| crystal | space group | case | theory | remark | result | measured |
|---|---|---|---|---|---|---|
| rhombohedral ZnS | R3m, No. 160 | on the lattice of ZnSe | HSE06 | - | theoretical smallest direct gap 2.722 eV | unstrained ZnS (β, F-43m): band gap = 3.6 eV (0 K) |
| tetragonal SrC2 | P4_2/mnm, No. 136 | - | r2SCAN+rVV10 | - | lowest optical phonon at the zone centre (negative if imaginary) -80.05 cm⁻¹ | - |
| hexagonal VO3 | P6_322, No. 182 | - | r²SCAN | - | density 3.666 g/cm³; mean distance to the nearest neighbour 1.843 Å; lattice constant a 4.892 Å; lattice constant c 4.325 Å; mean distance from the V site to its 6 nearest neighbours 1.843 Å | - |
| tetragonal CdIn2S4 | I-42m, No. 121 | - | PBEsol | doubtful | mean electronic relative permittivity 6.346; long-wavelength refractive index (mean over directions) 2.519 | CdIn2S4 (Fd-3m): refractive index = 2.55; CdIn2S4 (Fd-3m): electronic permittivity = 6.5 |
| cubic CaYAgIn | F-43m, No. 216 | - | HSE06 | - | theoretical band gap 0.00 eV | - |
| cubic Ti3Cu | Fm-3m, No. 225 | - | r²SCAN | doubtful: the cells may be in different spin or electronic states, so their differences needn't come from the stated change | density 5.339 g/cm³; mean distance to the nearest neighbour 2.756 Å; lattice constant a 6.364 Å; mean distance from the Cu site to its 8 nearest neighbours 2.756 Å | - |
| Li4BaN2 | I41/amd | - | PBEsol | doubtful | static dielectric constant 15.1 | - |
| Eu2Pd3 | Immm | - | PBEsol | - | lowest optical phonon at the zone centre (negative if imaginary) 60.90 cm⁻¹ | - |
| MnAlSn | Pnma | - | PBEsol | - | formation energy 0.03 eV per atom | - |
| tetragonal ZnAlBS4 | I-4, No. 82 | - | LDA | - | theoretical smallest direct gap 3.036 eV | - |
| monoclinic Li2PbGeS3Se | Cm, No. 8 | -1% biaxial strain in the (010) plane | PET-MAD-S 1.6 (machine-learned potential) | - | volume 21.6 Å³ per atom | - |
| L10 FePt | - | +1% uniaxial strain along [100] | r2SCAN+rVV10 | - | magnetic moment 1.78 μB per atom | unstrained FePt (P4/mmm): net moment = 1.7 μB/atom |